First-principles data

Task: estimate the PBEsol, with independent particles result for orthorhombic ScW2B4 in No. 71 (gap: HSE06).
Answer: film thickness required to reach an optical density of 3 at 193 nm 50 nm, index of refraction of the film at 193 nm 1.81 and optical constant k of the film at 193 nm 2.14

Q: What does r2SCAN+rVV10 give for rhombohedral Li4YMgP3 in No. 160?
A: The calculated band-gap energy is 1.1 eV.

Q: What does r2SCAN meta-GGA give for cubic K2BiIrO6 in No. 225?
A: The crystallographic density Dx is 6.48 g/cm3, the energy above the convex hull of competing phases is 88 meV per atom, the E_coh is 3.99 eV atom⁻¹ and the DOS at the Fermi level is 0.48 per eV per atom.

Q: What does r2SCAN+rVV10 give for orthorhombic BaCdTe2 in No. 62?
A: The cell volume per atom is 37 Å^3/atom.

Task: estimate the r2SCAN meta-GGA result for orthorhombic Na4GaAlTa2O10(0 1 0) in No. 26.
Answer: ionisation energy 6.1 eV

Q: What does r2SCAN+D4 give for triclinic SiB2C4SOClF27(0 1 -1) in No. 1?
A: The surface formation energy is 0.1 J m-2.

Q: What does r2SCAN+rVV10 give for Ta3GaAl in Cmmm?
A: The crystallographic density Dx is 12.90 g/cm3, the energy above the convex hull of competing phases is 15 meV per atom, the E_coh is 6.63 eV atom⁻¹ and the DOS at the Fermi level is 0.28 per eV per atom.

Task: estimate the HSE06 hybrid DFT result for KMgAlP2 in P3m1.
Answer: calculated Eg^dir 2.11 eV, crystallographic density Dx 2.17 g/cm3 and energy above the convex hull of competing phases 51 meV per atom

Q: What does r2SCAN meta-GGA give for rhombohedral Al2Sn3F12(10-11) in No. 161?
A: The surface formation energy is 0.1 J m-2.

Q: What does r2SCAN meta-GGA give for hexagonal NbRe4N3 in No. 187?
A: The magnetization M is 0.0 μB per atom.

Task: estimate the at 0 K, the Pockels tensor result for KVWO6 in Pnma.
Answer: largest linear electro-optic coefficient at constant strain 0.00 pm/V, maximum clamped EO figure of merit n³r/εr (εr in the field direction) 0.00 pm/V and clamped (n³r)_max 0.0 pm/V

In the lab, MgMo2O7 (P21/c) shows a volume of 15.68 Å³/atom (diffraction).
Task: estimate the HSE06 hybrid DFT result for monoclinic magnesium dimolybdate (MgMo2O7) in No. 14.
Answer: cell volume per atom 16 Å^3/atom

Task: estimate the r2SCAN meta-GGA result for tetragonal Sr4Hf2Ta9Fe10Sb11S4 in No. 119.
Answer: formation energy -0.7 eV atom⁻¹

Q: What does r2SCAN, quasi-harmonic to first order give for rhombohedral yttrium borate (YBO3) in No. 167?
A: The mean linear thermal expansion coefficient at room temperature from r2SCAN is 2.4 ppm/°C, the r²SCAN mean coefficient of linear thermal expansion (CLTE) between 300 and 1000 K is 3.5 ppm/°C, the Grüneisen γ (300 K, r²SCAN) is 0.44 and the thermal pressure coefficient αK_T at room temperature calculated with r²SCAN is 1.01 MPa/K.

Task: estimate the G₀W₀@r2SCAN result for tetragonal cadmium silicon arsenide (CdSiAs2) in No. 112 (start: r²SCAN, carriers: holes).
Answer: single-shot GW effective mass of holes in the lightest direction 0.16 mₑ, hole mass mh at the G_0W_0 level (max. over directions) 0.46 mₑ, assured DOS mass md* for holes from G₀W₀ 0.29 mₑ, Nv*K* (holes, G_0W_0) 1.1 and assured Nv*K* for holes from single-shot GW 1.1

Q: What does r2SCAN+rVV10 give for trigonal Mg2SnAs2 in No. 164?
A: The calculated Eg^dir is 0.27 eV.